monoclinic As8SeS5 in C2/m by r2SCAN+D3(BJ) -> calculated energy gap 0.00 eV
rhombohedral Mg2Hg2SSe3 in R3m, under uniaxial strain of +0.75% in the [1-100] direction by DFT-PBEsol -> energy difference ΔE with respect to the unstrained lattice 0.187 meV/atom, longitudinal stress in uniaxial tension (+) or compression (−) 0.309 GPa
tetragonal Ni4Pd3 in I4/mmm, using the Ni4Ag3 cell parameters by DFT-PBEsol -> mean nearest-neighbour distance 2.538 Å, average nearest-neighbor distance at the 12-coordinate Pd site 2.712 Å
orthorhombic VPt3 in Pmmn by RPA@PBEsol (remark: doubtful: it includes the strain energy of another functional's geometry) -> energy per atom referenced to the Pm-3m structure -20.49 meV/atom
cubic LaLi5 in F-43m by vdW-DF-cx -> formation energy 0.10 eV per atom
ScI3 in Cmcm by DFT (LDA) (remark: doubtful: it relaxed to a cell whose proportions differ from the given one's by over 8%) -> calculated lowest direct bandgap 1.224 eV
tetragonal Mn5Ni in P4/mmm by DFT (LDA) -> D(E) averaged from about 0.2 eV below to about 0.2 eV above EF 1.519 states/eV per atom, largest local magnetic moment (spin contribution) 0.001 μB
trigonal TiTaNbN3 in P3m1 by PET-OMat-S (machine-learned potential) -> frequency of the lowest Γ-point optical mode (negative values denote imaginary frequencies) 94.15 cm^-1
rhombohedral Nb6Re7 in R-3m by DFT-PBEsol -> ρ_calc 14.45 g/cc, mean nearest-neighbour distance 2.664 Å, lattice constant a 5.161 Å, c-axis length 27.80 Å, average Re-site bond length (first coordination sphere) 2.782 Å
chalcopyrite silver aluminum selenide by r2SCAN0 -> calculated lowest direct bandgap 3.284 eV, optical transition energy (median) 7.590 eV [expt.: band gap 2.5 eV]
tetragonal FeCo2Ga in P4/mmm by DFT (r2SCAN) -> mean atomic volume 11.5 Å^3/atom [expt.: FeCo2Ga (Fm-3m): volume 11.80 Å³/atom (diffraction)]
NdPt2SiGe in I4mm, +1.2% shear strain between [001] and [100] by DFT-PBEsol -> mean nearest-neighbour distance 2.575 Å, shortest center-to-vertex distance in the Si coordination polyhedron 2.424 Å, distance from Si to its farthest first-shell neighbor 2.427 Å
trigonal Fr3RbK2Bi2 in P3m1 by hybrid DFT (HSE06) -> calculated lowest direct bandgap 0.271 eV
Ga2O3 in Pnma, +0.75% uniaxial strain along [100] by TPSSh -> calculated lowest direct bandgap 2.768 eV [expt.: unstrained Ga2O3 (β, C2/m): smallest direct gap 4.9 eV (ARPES)]
hexagonal ZrCuSi in P63/mmc by SevenNet-0 (machine-learned potential) -> mean atomic volume 16.1 Å^3/atom
tetragonal YAg5Al2 in I4/mmm by SG4 -> mean atomic volume 17.7 Å^3/atom
monoclinic Sr2NbN3 in C2/c, +1% isotropic strain within the (001) plane by hybrid DFT (HSE06) -> calculated lowest direct bandgap 3.474 eV, energy difference ΔE with respect to the unstrained lattice 1.290 meV/atom, mean in-plane normal stress in the tension-positive convention 1.409 GPa
orthorhombic Ce2S2Cl5 in Cmmm by GAM -> calculated energy gap 0.00 eV
trigonal Pb5Se4Te in P3m1, using the Hg5Se4Te cell parameters by DFT-PBEsol -> mean nearest-neighbour distance 2.773 Å, average nearest-neighbor distance at the 4-coordinate Pb site 2.828 Å
tetragonal YNb2Ru3 in P4/mmm by DFT (r2SCAN) -> calculated energy gap 0.00 eV
orthorhombic Mg3ZnO4 in Pmmm by AM05 -> calculated lowest direct bandgap 3.365 eV
monoclinic CaGa4O7 in C2/c, +2.4% strain along [100], no Poisson relaxation by DFT (r2SCAN) (remark: doubtful) -> reciprocal of the direction-averaged inverse hole effective mass 1.808 m_0
cubic palladium monotelluride in Fm-3m by HSEsol -> mean atomic volume 20.6 Å^3/atom [expt.: PdTe (P63/mmc): volume 21.17 Å³/atom (diffraction)]
RhCo3C in Pm-3m by r2SCAN+SOC -> net spin moment 1.27 μB/atom